formula & symmetry & case & theory & remark & atomic volume [Å^3/atom] & experiment \\
\hline
alpha-KHF2 & I4/mcm & - & r2SCAN+D3(BJ) & - & 13.0 & volume = 13.68 Å³/atom (diffraction) \\
Sc$_8$Zr$_2$ZnIn & I4/mmm, No. 139 & - & HSEsol & - & 22.7 & - \\
Nb$_5$Zn & P-62m, No. 189 & - & PET-OMAD-S (machine-learned potential) & - & 17.3 & - \\
InSbTe$_3$ & Cm, No. 8 & - & BEEF-vdW & doubtful: this method may have relaxed the cell to another structure than the given one & 35.1 & - \\
In3SbTe2 & Immm & at 0.5 GPa & SG4 & - & 27.9 & - \\
MoSn$_2$ & I4/mcm, No. 140 & - & DFT (LDA) & - & 19.9 & - \\
FePdPt$_2$ & P4/mmm, No. 123 & - & DFT-r2SCAN & - & 14.6 & - \\
NiAs-type AuSn & - & - & WC & - & 22.6 & volume = 22.35 Å³/atom (diffraction) \\
MnRhPtZn & F-43m, No. 216 & - & PET-OMat-S (machine-learned potential) & - & 14.2 & - \\
YSc$_2$Rh$_3$ & P4/mmm, No. 123 & - & DFT (LDA) & - & 16.8 & - \\
AcLuTe$_3$ & Cmcm, No. 63 & - & DFT-PBEsol & - & 32.9 & - \\
Mo3IrAgAl3 & P3m1 & - & DFT-PBEsol & - & 16.2 & - \\
Ta$_2$MoSi & Ama2, No. 40 & - & HSEsol & - & 15.5 & - \\
YInGaAlN$_4$ & Pm, No. 6 & - & PET-OMAD-S (machine-learned potential) & - & 13.5 & - \\
Ta$_5$Si & R-3m, No. 166 & - & MACE-MPA-0 (machine-learned potential) & - & 17.7 & - \\
InGaBP3 & P3m1 & -2% uniaxial strain along [0001] & DFT-PBEsol & - & 18.6 & - \\